HSE06@PBE predicts that a (110)-oriented antifluorite dilithium sulfide surface (22.1 Å slab) has a calculated direct gap Eg,dir of 4.426 eV.
r2SCAN+D3(BJ) predicts that a (11-20)-oriented trigonal In2Ga2AsSb3 surface (space group P3m1, No. 156) (11.0 Å slab) has a calculated direct gap Eg,dir of 0.897 eV.
MS2 gives a (001)-oriented B1 common salt surface (5.6 Å slab) a calculated direct gap Eg,dir of 5.787 eV. Experiment gives bulk NaCl (NaCl type, Fm-3m) a band gap of 8.5 eV.
HSE06 predicts that rhombohedral HgGa4Sb4Te (space group R3m, No. 160) has a calculated direct gap Eg,dir of 0.458 eV.
r2SCAN+rVV10 gives a sheet of 4H-PbI2 (space group P63mc) (2 layers) a calculated direct gap Eg,dir of 2.865 eV. In the lab, PbI2 (P63mc) shows an optical gap of 2.58 eV (nanostructure, 3 layers, 3 nm, 4 K, exciton photoluminescence peak wavelength).
HSE06 gives the (010) surface of KCN (space group Cc) (4.4 Å film) a calculated direct gap Eg,dir of 7.029 eV.
MS0 gives tetragonal RbNbAsO5Cl (space group P4/nmm, No. 129) a calculated direct gap Eg,dir of 3.938 eV.
r2SCAN+rVV10 predicts that the (001) surface of monoclinic lutetium orthotantalate (LuTaO4) (space group C2/m, No. 12) (13.4 Å slab) has a calculated direct gap Eg,dir of 4.485 eV.
HSE12+SOC predicts that a (100)-oriented tetragonal YBiV2O8 surface (space group I-4m2, No. 119) (7.2 Å slab) has a calculated direct gap Eg,dir of 4.805 eV. As measured, bulk Bi0.5Y0.5VO4 (alloy, I41/amd) has a band gap of 2.7 eV (diffuse reflectance onset).
GW (G0W0@r2SCAN) predicts that the (110) surface of LiMgN (space group F-43m) (3.5 Å film) has a calculated direct gap Eg,dir of 2.653 eV. Measurements on bulk LiMgN (alloy, Fm-3m) find a band gap of 3.2 eV (photoacoustic spectroscopy).
HSEsol predicts that the (010) surface of Cu2HgSiSeTe3 (space group Cm) (12.8 Å film) (remark: doubtful: the cells may differ in a second way, such as a distortion that only some of them made, so their differences needn't come from the stated change) has a calculated direct gap Eg,dir of 1.108 eV.
HSE06 gives a (010)-oriented triclinic CsInBr3 surface (space group P-1, No. 2) (7.5 Å slab) a calculated direct gap Eg,dir of 3.796 eV.